{"compound": "Ti6Al3C2N", "space_group": "No. 182", "system": "-1.5% isotropic strain within the (0001) plane", "method": "PET-OMat-S (machine-learned potential)", "volume [Å³ per atom]": 13.4}
{"compound": "6R-tantalum(IV) selenide", "space_group": "No. 160", "system": "4.5 GPa", "measured": "TaSe2 (P63/mmc) at ambient pressure: volume 21.67 Å³/atom (diffraction)", "method": "DFT-LDA", "volume [Å³ per atom]": 19.0}
{"compound": "WMoP2Sb2", "space_group": "No. 8", "system": "-2.4% isotropic strain within the (001) plane", "method": "MACE-MPA-0 (machine-learned potential)", "volume [Å³ per atom]": 17.4}
{"compound": "V2CrP6", "space_group": "P6/mmm", "method": "TM", "volume [Å³ per atom]": 12.3}